Calculated properties

Cs4ClBr3 (Cmmm)
functional: DFT-PBE
V/N: 41.1 Å³ per atom

Ga2Pb2Te5 (P-3m1)
functional: DFT (LDA)
V/N: 28.6 Å³ per atom

Co2RhIr (Cm), +1% uniaxial strain along [010]
functional: DFT-PBEsol
V/N: 12.2 Å³ per atom

rutile GeO2 (P4_2/mnm)
functional: PET-OMAD-S (machine-learned potential)
V/N: 9.4 Å³ per atom
observed: volume = 9.23 Å³/atom (diffraction)

Hf3Si3N8 (C2)
functional: DFT-r2SCAN
V/N: 11.6 Å³ per atom

antifluorite K2O, -1.6% uniaxial strain along [111]
functional: PET-OMAD-S (machine-learned potential)
V/N: 21.1 Å³ per atom
observed: unstrained K2O (Fm-3m): volume = 22.22 Å³/atom (diffraction)

CsKH6SnO6 (R3), +1% biaxial strain in the (0001) plane
functional: DFT-PBE
V/N: 12.4 Å³ per atom

VMnAsP (P3m1), at 3 GPa
functional: DFT-PBEsol
V/N: 13.2 Å³ per atom

NiO (R-3m), -1.5% uniaxial strain along [11-20]
functional: PET-OMat-S (machine-learned potential)
V/N: 9.4 Å³ per atom
observed: unstrained NiO (Fm-3m): volume = 9.12 Å³/atom (diffraction)

AlAg2Li (P4/mmm), P4/mmm order with 67% unlike pairs
functional: PET-MAD-S 1.6 (machine-learned potential)
V/N: 15.6 Å³ per atom
observed: AlAg2Li (Fm-3m): volume = 15.74 Å³/atom (diffraction)

YF3 (P-3m1), at 12 GPa
functional: PET-MAD-S 1.6 (machine-learned potential)
V/N: 13.0 Å³ per atom
observed: YF3 (Pnma) at ambient pressure: volume = 11.96 Å³/atom (diffraction)

Mo2WN3 (P-3m1), -1.6% biaxial strain in the (0001) plane
functional: PET-MAD-S 1.6 (machine-learned potential)
V/N: 9.8 Å³ per atom

TiS2 (P-3m1), -1.5% biaxial strain in the (0001) plane
functional: GFN1-xTB (tight binding)
remark: doubtful: it relaxed to a cell whose proportions differ from the given one's by over 8%
V/N: 17.0 Å³ per atom
observed: unstrained TiS2 (P-3m1): volume = 18.96 Å³/atom (diffraction)

Na3B2Ta2NbO12 (Amm2)
functional: DFT-r2SCAN
V/N: 12.6 Å³ per atom

Sn4S5Se3 (R3m), -1.5% uniaxial strain along [1-100]
functional: PET-OMAD-S (machine-learned potential)
V/N: 23.9 Å³ per atom

PtZrSi (F-43m)
functional: PET-OMat-S (machine-learned potential)
V/N: 19.1 Å³ per atom
observed: PtZrSi (Pnma): volume = 16.17 Å³/atom (295 K, diffraction)

GaInPAs (R3m), -1.5% biaxial strain in the (0001) plane
functional: DFT-PBE
V/N: 24.5 Å³ per atom

MoWS6 (Amm2)
functional: DFT-PBEsol
V/N: 29.5 Å³ per atom

PtSiCSn (P3m1), at 9 GPa
functional: DFT-PBE
V/N: 15.5 Å³ per atom

La3Si2 (P4/mbm), at 1 GPa
functional: RPBE
V/N: 28.4 Å³ per atom

CrTbB4 (Pbam)
functional: DFT-PBE
V/N: 9.8 Å³ per atom

B20 MnSi, -2.4% biaxial strain in the (001) plane
functional: DFT-PBEsol
V/N: 10.9 Å³ per atom
observed: unstrained MnSi (P213): volume = 11.82 Å³/atom (diffraction)

Ca3PCl3 (Pm-3m)
functional: DFT-PBEsol
V/N: 25.4 Å³ per atom
observed: volume = 26.22 Å³/atom (diffraction)

zincblende HgTe
functional: DFT-PBEsol
V/N: 34.5 Å³ per atom
observed: volume = 34.01 Å³/atom (diffraction)